Calculated properties

vdW-DF2 predicts that C14 TiCr2 [P63/mmc] has a spin moment at the Ti site of 0.00 μB and a spin moment at the Cr site of 0.00 μB.
PBE0 predicts that chalcocyanite (CuSO₄) has a length of lattice vector a of 8.386 angstrom, a lattice parameter b of 6.752 angstrom and a c-axis lattice parameter of 4.913 angstrom. Experimentally, CuSO4 (Pnma) has a = 8.409, b = 6.709, c = 4.833 Å (diffraction, on the paper's own axes).
revPBE+D3 predicts that orthorhombic BaMnF₄ [Cmc2₁, No. 36] has an elastic stiffness c33 of 64.7 GPa, an elastic stiffness c44 of 14.3 GPa and an elastic stiffness c66 of 19.4 GPa.
r²SCAN0 gives cubic ErPdBi [F4̄3m, No. 216] a G (polycrystalline average) of 48.3 GPa, an isotropic modulus of elasticity E of 124 GPa, an isotropic Poisson's ratio of 0.284, an elastic stiffness c11 of 152 GPa, an elastic stiffness c12 of 67.4 GPa and an elastic stiffness c13 of 67.4 GPa. In experiments on ErPdBi (F-43m), the Young's modulus is 110 GPa (half-Heusler, polycrystal, spark plasma sintered, PEM).
r²SCAN+U gives Cu4O3 [I41/amd] a V/N of 11.9 Å^3/atom. When Cu4O3 (I41/amd) is measured, the volume is 12.09 Å³/atom (diffraction).
SCAN predicts that Ba5Ta4O15 [P-3m1] has a V/N of 14.3 Å^3/atom. Measurements on it find a volume of 14.23 Å³/atom (diffraction).
GGA-PBEsol gives L21 Fe₂VSn a V/N of 13.0 Å^3/atom. In the lab, it shows a volume of 13.23 Å³/atom (diffraction).
GGA-PBE gives perovskite EuMnO₃ a G (polycrystalline average) of 69.1 GPa, an isotropic modulus of elasticity E of 181 GPa, an isotropic Poisson's ratio of 0.308, an elastic stiffness c11 of 220 GPa, an elastic stiffness c12 of 109 GPa and an elastic stiffness c13 of 107 GPa.
r²SCAN+rVV10 gives hexagonal GdRu₂ [P6₃/mmc, No. 194] a V/N of 17.7 Å^3/atom.
B3LYP predicts that hexagonal TbInO₃ [P6₃cm, No. 185] (remark: 4f levels left out) has a calculated electronic band gap of 3.78 eV.
revPBE+D3 predicts that Na2Be4(B2O5)(BO3)2 [P1] has a V/N of 9.6 Å^3/atom.
r²SCAN predicts that rhombohedral Bi [R3̄m, No. 166] has a bulk modulus K of 29 GPa. Experimentally, it has a bulk modulus of 31.3 GPa (cast).
r²SCAN0 predicts that ZrW2O8 [P213] has a calculated minimum vertical gap between the valence and conduction bands of 6.48 eV. Measurements on it find a band gap of 4.0 eV (powder).
r²SCAN+rVV10 gives Ni₃(BO₃)₂ kotoite an energy required to separate the solid into free neutral atoms of 5.89 eV atom⁻¹.
BLYP gives monoclinic K₄Ge(P₂S₆)₂ [C2/c, No. 15] (remark: it relaxed far from the starting structure) a length of lattice vector a of 14.077 angstrom, a lattice parameter b of 8.472 angstrom, a c-axis lattice parameter of 24.983 angstrom and a β angle of 104.33 °.
GGA-PBEsol gives B1 LiCl a highest zone-center phonon frequency with LO-TO splitting of 400 cm⁻¹ and a LO phonon frequency at Γ of 400 cm⁻¹. In the lab, it shows a zone-centre LO phonon of 398 cm⁻¹ (NaCl type, infrared reflectivity oscillator fit).
HSE predicts that orthorhombic CrC₆O₆ [Pnma, No. 62] has a formation energy per atom of -0.70 eV atom⁻¹.
B3LYP predicts that rock-salt NiO has a calculated electronic band gap of 4.35 eV. Experiment gives NiO (Fm-3m) a band gap of 3.8 eV (rocksalt, reflectance).
rev-vdW-DF2 predicts that arcanite (K₂SO₄) has an elastic stiffness c33 of 60.9 GPa, an elastic stiffness c44 of 13.3 GPa and an elastic stiffness c66 of 20.7 GPa.
G₀W₀@r²SCAN gives cubic ZnCr₂O₄ [Fd3̄m, No. 227] (lattice parameters and atomic positions from r2SCAN+U) a calculated minimum vertical gap between the valence and conduction bands of 3.94 eV.
LAK gives hcp Co a V/N of 11.4 Å^3/atom. Experimentally, it has a volume of 11.07 Å³/atom (diffraction).
r²SCANh gives diamond cubic Si [Fd-3m] a bulk modulus K of 99 GPa. When it is measured, the bulk modulus is 99 GPa (experimental reference value).
GGA-PBE gives orthorhombic bixbyite Mn₂O₃ a length of lattice vector a of 9.457 angstrom, a lattice parameter b of 9.505 angstrom and a c-axis lattice parameter of 9.436 angstrom. In experiments on Mn2O3 (Pbca), a = 9.405, b = 9.423, c = 9.416 Å (diffraction, on the paper's own axes).
rVV10 predicts that CdCr₂S₄ thiospinel has a formation energy per atom of -0.75 eV atom⁻¹.
LDA predicts that orthorhombic CsCeCdSe₃ [Cmcm, No. 63] has a length of lattice vector a of 4.295 angstrom, a lattice parameter b of 15.381 angstrom and a c-axis lattice parameter of 11.073 angstrom. Experimentally, it has a = 4.388, b = 15.758, c = 11.424 Å (153 K, diffraction, on the paper's own axes).
PBE+D3 predicts that wolframite-type MnMoO₄ (remark: D3 may have made this false) has a length of lattice vector a of 4.700 angstrom, a lattice parameter b of 5.726 angstrom, a c-axis lattice parameter of 4.954 angstrom and a β angle of 90.65 °.
OFR2 gives MnP-type NiSi a length of lattice vector a of 5.127 angstrom, a lattice parameter b of 3.330 angstrom and a c-axis lattice parameter of 5.569 angstrom. In the lab, it shows a = 5.182, b = 3.334, c = 5.619 Å (powder X-ray diffraction, on the paper's own axes).
PET-MAD (a learned potential that was trained on r²SCAN), at its own relaxed structure and not DFT's gives bowieite (Rh₂S₃) a V/N of 15.7 Å^3/atom. In the lab, Rh2S3 (Pbcn) shows a volume of 15.54 Å³/atom (diffraction).
HSE gives triclinic BaPd(IO₃)₄ [P1, No. 1] (r2SCAN-optimized structure) a calculated minimum vertical gap between the valence and conduction bands of 3.92 eV. Experimentally, BaPd(IO3)4 (P1) has a band gap of 1.97 eV (UV-vis diffuse reflectance).
PBE0 gives palmierite-type Sr₃(PO₄)₂ a calculated electronic band gap of 8.16 eV.
B3LYP gives Ni3S4 [Fd-3m] a spin moment at the Ni site of 1.35 μB.
BLYP predicts that Li3NiCoMnO6 [C2] has a length of lattice vector a of 5.056 angstrom, a lattice parameter b of 8.755 angstrom, a c-axis lattice parameter of 5.090 angstrom and a β angle of 109.44 °.